First-principles data

Calculations on orthorhombic Ta$_3$W$_2$Mo$_3$ (Pmmm) ((001) plane strained biaxially by +2%, remaining dimensions unchanged) with MN15-L yield a DOS near E$_F$ (about ±0.2 eV) of 0.517 states/eV per atom.
With r²SCAN, we obtain for Pb3SnSeTe2S (Pmm2) (Pmm2 order with 46% unlike pairs) a volume per atom of 31 Å³ per atom.
Calculations on tetragonal V$_4$W$_5$ (I4/mmm) with PET-OMat-S (machine-learned potential) yield an elastic constant C$_{44}$ of 62.16 GPa, a ν (Hill average) of 0.362, a polycrystalline longitudinal sound velocity of 4.927 km s⁻¹, a polycrystalline shear wave velocity of 2.293 km s⁻¹ and an elastic-constant Debye temperature T$_D$ of 312.4 K.
With PBEsol+DMFT, we obtain for rhombohedral WMoSi$_3$C$_5$ (R3m) ((0001) plane strained biaxially by -1.5%) a max. long-lived d moment (PM state) of 0.138 μ_B, a largest equal-time local magnetic moment of any d shell of 1.735 μ_B and a quasiparticle mass enhancement of 1.046.
Calculations on tetragonal MgMnSe$_2$ (P-4m2) (6 GPa) with DFT-LDA yield a largest local magnetic moment (spin contribution) of 4.317 μ_B.
Calculations on tetragonal CsCuBr$_2$ (P4/nmm) with PBEsol+D3(BJ) yield an elastic constant C$_{44}$ of -1.43 GPa.
With r²SCAN, we obtain for cubic VCo (Pm-3m) a DOS near E$_F$ (about ±0.2 eV) of 0.518 states/eV per atom, an average Fermi velocity of 3.109 10⁵ m/s, a spin polarization near E$_F$ of 68.74 %, a largest local magnetic moment (spin contribution) of 1.546 μ_B and an orbital magnetic moment of the most magnetic element of 0.041 μ_B.
With BEEF-vdW, we obtain for orthorhombic Cs$_2$ZnSi (Cmcm) ((001) plane strained biaxially by -2%) a CBM effective mass of 0.61 m_0.
Calculations on Ti2PdCuGa4 (Amm2) with r²SCAN yield a volume per atom of 15 Å³ per atom.
With PET-MAD-S 1.6 (machine-learned potential), we obtain for tetragonal NbVSe$_5$ (P4/nmm) a Hill shear modulus of 12.71 GPa, a Hill Young's modulus E$_H$ of 33.54 GPa, an elastic constant C$_{11}$ of 81.35 GPa, an elastic constant C$_{12}$ of 20.61 GPa, an elastic constant C$_{13}$ of 18.16 GPa and an elastic constant C$_{33}$ of 31.76 GPa.
Calculations on H-type La$_2$Si$_2$O$_7$ (uniaxial strain ∥ [010]: +1.5%, transverse dimensions constant) with GGA-PBEsol yield an ε(0) of 16.
Calculations on tetragonal Zn$_5$OTe$_4$ (I-4) with GGA-PBEsol yield a photon energy at which the absorption coefficient reaches 10 μm⁻¹ of 1.819 eV, an optical reflectance for 589 nm light of 34.87 %, an index of refraction at 589 nm of 3.538, an absorption index k at 589 nm of 1.065, an index of refraction at 193 nm of 1.523 and an absorption index k at 193 nm of 2.282.
With r²SCAN+rVV10, we obtain for trigonal MoZrSeTe$_3$ (P3m1) a unit-cell edge length a of 3.678 angstrom, a c lattice constant of 27.68 angstrom, a mass density of 6.646 g cm⁻³, an average nearest-neighbour interatomic distance of 2.746 angstrom, a minimum distance from Se to its nearest neighbors of 2.661 angstrom and a longest Se–neighbour distance in the first coordination sphere of 2.667 angstrom.
Calculations on Ba4CuAgIn2O8 (I4/mmm) with MACE-MPA-0 (machine-learned potential) yield a volume per atom of 20 Å³ per atom.
Calculations on 1T-HfSe2 (P-3m1) (+3% uniaxial strain along [0001]) with r²SCAN+D3(BJ) yield a volume per atom of 26 Å³ per atom.
With MACE-MPA-0 (machine-learned potential), we obtain for orthorhombic SiO$_2$ (P2$_1$2$_1$2$_1$) ((001) plane strained biaxially by -0.5%) a volume per atom of 15 Å³ per atom. In experiments on unstrained SiO2 (P212121), the volume is 15.57 Å³/atom (diffraction).
Calculations on tetragonal Ba$_2$Au$_3$Pb$_4$As (P-4m2) with HISS (remark: doubtful) yield a DOS near E$_F$ (about ±0.2 eV) of 0.385 states/eV per atom.
Calculations on monoclinic V$_2$SnO$_6$ (C2/c) with GGA-PBEsol (remark: doubtful) yield a CBM effective mass of 1.74 m_0.
With GGA-PBEsol, we obtain for orthorhombic ordered Hf$_{0.25}$Ti$_{0.75}$O$_2$ (Immm) (+0.8% uniaxial strain parallel to [100]) a volume per atom of 11 Å³ per atom.
With CHGNet 0.3.0 (machine-learned potential), we obtain for tetragonal CoPtNi$_3$Al$_5$ (I4mm) ((001) plane strained biaxially by +3%) an E$_{strained}$ − E$_{unstrained}$ of 9.271 meV atom⁻¹ and a mean in-plane stress (negative in compression) of 3.991 GPa.
Calculations on tetragonal Cs$_2$ReF$_2$I$_4$ (I4/mmm) with GGA-PBEsol yield a formation energy from the elements of -1.4 eV/atom.
Calculations on rhombohedral MgZn$_4$SSe$_4$ (R3m) with WC (remark: doubtful: it includes the strain energy of another functional's geometry) yield a formation energy from the elements of -0.8 eV/atom.
Calculations on trigonal NbCr$_3$Al$_2$C$_2$ (P3m1) with MS-PBEl yield a formation energy from the elements of -0.1 eV/atom.
Calculations on Pb2Hg3Te5 (I-4m2) with optB88-vdW yield a calculated VBM–CBM gap of 0.3 eV.